Calculated properties

| Formula | Space group | System | Method | Remark | Result | experimental value |
|---|---|---|---|---|---|---|
| rubidium yttrium indium chloride RbYIn$_2$Cl$_6$ | R3, #146 | - | DFT-r2SCAN | - | mean electron mass 1.08 m_e | - |
| intermetallic Co$_3$Pd | Immm, #71 | - | EAM (force field) | - | volume 12.3 Å³/atom | - |
| Ga5As4Sb | R3m | - | BEEF-vdW | without LO-TO splitting | top optical phonon 251 cm-1 | - |
| ordered Mg$_{0.4}$Cd$_{0.2}$Zn$_{0.4}$O | Imm2, #44 | - | DFT-PBEsol | - | bulk modulus 126 GPa | - |
| B3 AlSb | - | (110) plane strained biaxially by +2.4% | TASK | - | calculated band gap 1.93 eV | unstrained AlSb (sphalerite, F-43m): band gap = 1.6 eV (298 K) |
| Rb$_5$InC$_2$O$_6$F$_2$ | Pm, #6 | - | SevenNet-l3i5 (machine-learned potential) | - | volume 20.2 Å³/atom | - |
| Cu$_3$NbSe$_3$Te | R3m, #160 | - | DFT-PBEsol | - | hole mass (harmonic mean over directions) 0.482 m_e; shear modulus (Hill average) 25.60 GPa; Young's modulus (Hill average) 63.34 GPa; elastic constant C11 69.75 GPa; elastic constant C12 20.45 GPa | - |
| scandium platinum oxide Sc$_3$PtO | Pm-3m, #221 | - | DFT (LDA) | - | volume 15.2 Å³/atom | - |
| tungsten gallium carbide W$_2$GaC | Cm, #8 | - | DFT-r2SCAN | - | volume 13.1 Å³/atom | - |
| Sr2TeBr2 | R-3m | +2.25% uniaxial strain along [0001], other dimensions held | GLLB-SC | - | calculated smallest direct gap 5.636 eV | - |
| intermetallic MgZr$_2$Rh$_3$ | P4/mmm, #123 | - | WC | - | density of states within about 0.2 eV of the Fermi level 0.606 states/eV per atom | - |
| 4H-ZnS | P6$_3$mc, #186 | -2.4% axial strain in the [11-20] direction | DFT-r2SCAN | - | volume 19.4 Å³/atom | unstrained ZnS (4-layer polytype, P63mc): volume = 19.81 Å³/atom (diffraction) |
| AuPd | P-6m2 | - | SCAN+rVV10 | - | density of states within about 0.2 eV of the Fermi level 0.597 states/eV per atom; mean Fermi velocity 5.413 10⁵ m/s | - |
| Ag | Fm-3m, #225 | (110) plane strained biaxially by -0.75% | PET-OMAD-S (machine-learned potential) | - | volume 16.5 Å³/atom | unstrained Ag (Fm-3m): volume = 17.05 Å³/atom (293 K, diffraction) |
| ordered Cd$_{0.4}$Hg$_{0.6}$Se | R3m, #160 | - | DFT-r2SCAN | without LO-TO splitting | top optical phonon 188 cm-1 | - |
| PbLaS2F | P4/nmm | - | vdW-DF-cx | - | energy of formation -2.05 eV/atom | - |
| MgIrGa | I4mm | +2% biaxial strain in the (001) plane | DFT (LDA) | without LO-TO splitting | top optical phonon 335 cm-1 | - |
| ordered Sn$_{0.375}$Si$_{0.125}$Ge$_{0.5}$ | Cm, #8 | uniaxial strain ∥ [001]: +3%, transverse dimensions constant | PET-OMat-S (machine-learned potential) | - | energy relative to the unstrained cell 6.273 meV/atom; uniaxial stress, positive in tension 2.366 GPa | - |
| FeCo2PdN | P4/mmm | +1.12% shear strain between [110] and [001] | DFT-PBEsol | - | calculated band gap 0.00 eV | - |
| vanadium tantalum germanide VTaGe$_4$ | P-1, #2 | - | optB88-vdW | - | volume 16.3 Å³/atom | - |
| BaRh2GaAs | I4mm | +0.5% biaxial strain in the (100) plane | optB88-vdW | - | density of states within about 0.2 eV of the Fermi level 0.319 states/eV per atom; energy relative to the unstrained cell 0.355 meV/atom; mean in-plane stress, positive in tension 0.522 GPa | - |
| BeMg3S3Se | R3m | - | r2SCAN+D3(BJ)-ATM | - | hole mass (harmonic mean over directions) 0.656 m_e | - |
| zinc scandium tin nitride ZnSc$_2$SnN$_4$ | I-4, #82 | - | MACE-MPA-0 (machine-learned potential) | - | bulk modulus 125 GPa | - |
| intermetallic HfRhBi | F-43m, #216 | - | r2SCAN+rVV10 | - | energy of formation -0.74 eV/atom | - |
| intermetallic PdCu$_5$ | P-62m, #189 | at the lattice parameters of PdZn$_5$ | DFT-r2SCAN | - | resistivity from phonons at 300 K (in the basal plane) 4.806 μΩ cm; resistivity from phonons at 300 K (along c) 5.729 μΩ cm; electron-phonon coupling constant λ 0.229; electrons' mean free path at 300 K 17.99 nm | - |
| KAu$_2$PSe$_4$ | I222, #23 | - | TPSSh | - | calculated band gap 1.90 eV | - |
| yttrium nickel germanide YNi$_4$Ge | Cmmm, #65 | - | DFT-HSE06 | - | volume 13.8 Å³/atom | - |
| indium gallium aluminum nitride In$_2$GaAl$_3$N$_6$ | P3m1, #156 | - | DFT-PBEsol | - | transverse speed of sound in a polycrystal 3.988 km/s; elastic Debye temperature 575.0 K | - |
| tantalum niobium tungsten oxide TaNb$_2$WO$_6$ | R3, #146 | - | DFT-HSE06 | doubtful: the cell and its end members may not have kept one structure | energy of mixing from Nb3WO6 and Ta3WO6 in the R3 structure -4.103 meV/atom | - |
| intermetallic CoNiCuAl$_3$ | Amm2, #38 | - | BLYP | - | density of states within about 0.2 eV of the Fermi level 0.466 states/eV per atom | - |
| Zr$_6$C$_3$N$_2$ | C2/m, #12 | - | WC | doubtful: it includes the strain energy of another functional's geometry | energy of formation -1.44 eV/atom | - |
| ZnAl$_4$As$_4$S | R3m, #160 | (0001) plane strained biaxially by +2.4% | DFT-PBEsol | - | lowest optical phonon at the zone centre (negative if imaginary) 50.44 cm⁻¹ | - |